Q: What does DFT (LDA) give for Y2SiTe in P4/mmm?
A: The electronic density of states near the Fermi level (within about 0.2 eV) is 0.269 states/eV per atom, the mean Fermi velocity ⟨vF⟩ is 5.009 10⁵ m/s, the G_VRH is 40.22 GPa, the polycrystalline Young's modulus (Hill) is 102.8 GPa, the stiffness matrix element C11 is 122.4 GPa and the stiffness matrix element C12 is 88.67 GPa.

Q: What does DFT (LDA) give for silver thiophosphate in #121 (remark: doubtful)?
A: The hole eff. mass (directional harmonic avg.) is 0.686 mₑ.

Experiment gives unstrained HfSiO4 (I41/amd) a volume of 10.73 Å³/atom (diffraction).
Task: estimate the DFT-r2SCAN result for HfSiO4 in I41/amd (+2% biaxial strain in the (110) plane).
Answer: average volume per atom 11.0 Å^3/atom

Experimentally, Ba3GeS5 (Pnma) has a volume of 27.49 Å³/atom (296 K, diffraction).
Q: What does mBEEF give for Ba3GeS5 in #215?
A: The average volume per atom is 32.4 Å^3/atom.

Task: estimate the DFT-r2SCAN result for Ba2AlO3Cl in P4/nmm.
Answer: static dielectric constant 15.1

Q: What does SCAN0 give for AuGaSe2 in #84?
A: The theoretical Eg is 4.25 eV.

Q: What does r²SCAN+SOC give for Pt2CuIn in #139?
A: The E_form is -0.41 eV atom⁻¹.

Q: What does DFT-HSE06 give for SrCa2Sb2 in #164?
A: The theoretical smallest valence-to-conduction band gap at the same k-point is 2.351 eV.